Sn4(C2O4)(PO4)2 (P21/c) | DFT (r2SCAN) | atomic volume: 15.5 Å³ per atom
chalcopyrite copper aluminum diselenide | r²SCAN+rVV10 | atomic volume: 21.4 Å³ per atom; vs expt.: volume 21.54 Å³/atom (diffraction)
trigonal FeGaTeO6 (P-31c) | r²SCANh | atomic volume: 10.4 Å³ per atom
Ti5Te4 (I4/m) | DFT (PBEsol) | atomic volume: 20.6 Å³ per atom; vs expt.: volume 21.65 Å³/atom (diffraction)
chalcopyrite magnesium germanium phosphide | r²SCANh | atomic volume: 21.9 Å³ per atom
trigonal CaMn2Bi2 (P-3m1) | DFT (r2SCAN) | atomic volume: 28.2 Å³ per atom
Ca2Ni7 (R-3m) | DFT (r2SCAN) | atomic volume: 13.9 Å³ per atom
Hf2Mn12P7 (P-6) | DFT (r2SCAN) | atomic volume: 12.8 Å³ per atom
tetragonal CaRhSi3 (I4mm) | DFT (PBEsol) | atomic volume: 16.9 Å³ per atom
orthorhombic Cr3Al2B2 (Cmmm) | DFT (r2SCAN) | atomic volume: 10.8 Å³ per atom
BaCe2O4 (Pnma) | DFT (r2SCAN) | atomic volume: 17.4 Å³ per atom
tetragonal ScZrBi (I4/mmm) | r²SCAN+rVV10 | atomic volume: 24.0 Å³ per atom
triclinic Y16CrMo15O48 (P-1) | r²SCAN+U | atomic volume: 12.3 Å³ per atom
orthorhombic silicon monoselenide (Cmc21) | DFT (r2SCAN) | atomic volume: 25.6 Å³ per atom
Ho3TaO7 (C2221) | DFT (r2SCAN) | atomic volume: 13.1 Å³ per atom
rhombohedral Eu5Al9 (R-3m) | DFT (r2SCAN) | atomic volume: 23.2 Å³ per atom
rhombohedral HoSbTe3 (R-3m) | r²SCAN+rVV10 | atomic volume: 33.6 Å³ per atom
monoclinic K2Cu2ThSe4 (C2/m) | DFT (r2SCAN) | atomic volume: 25.9 Å³ per atom
rhombohedral ScTiO3 (R-3) | r²SCAN+U | atomic volume: 11.2 Å³ per atom
monoclinic Sr2LaSbO6 (P21/c) | hybrid DFT (HSE06) | atomic volume: 15.0 Å³ per atom
CuMg30AlO32 (P4/mmm) | DFT (r2SCAN) | atomic volume: 9.3 Å³ per atom
Ti8BC7 (Fm-3m) | DFT (r2SCAN) | atomic volume: 10.3 Å³ per atom
tetragonal CaSm2FeS5 (I4/mcm) | DFT (r2SCAN) | atomic volume: 21.6 Å³ per atom
triclinic SrWN3 (P1) | hybrid DFT (HSE06) | atomic volume: 14.3 Å³ per atom